With vdW-DF2, we obtain for IrNiPd4 (space group Amm2) a volume of 16.1 A^3/atom.
With vdW-DF-C09, we obtain for Sn2AuPdLa (space group P4/nmm) a volume of 23.1 A^3/atom.
Calculations on Ta4Sb2AsP (space group P-3m1) with HISS (remark: doubtful: it relaxed to a cell whose proportions differ from the given one's by over 8%) yield a volume of 19.2 A^3/atom.
With DFT (PBEsol), we obtain for Hf3Rh2PdAl3 (space group P-62m) a volume of 16.7 A^3/atom.
With PET-OMat-S+D3(BJ) (machine-learned potential), we obtain for Ga4P3As (space group R3m) a volume of 20.8 A^3/atom.
Measurements on C10H2F4O2S (P-1) at ambient pressure find a volume of 11.88 Å³/atom (120 K, diffraction). With r2SCAN+D4, we obtain for C10H2F4O2S (space group P-1) (pressure: 1 GPa) a volume of 10.9 A^3/atom.
Calculations on Hg4Se3S (space group Pm) with PET-MAD-S 1.6+D3(BJ) (machine-learned potential) yield a volume of 26.7 A^3/atom.
Calculations on Si4CSn3 (space group Pmm2) with GFN1-xTB (tight binding) yield a volume of 21.4 A^3/atom.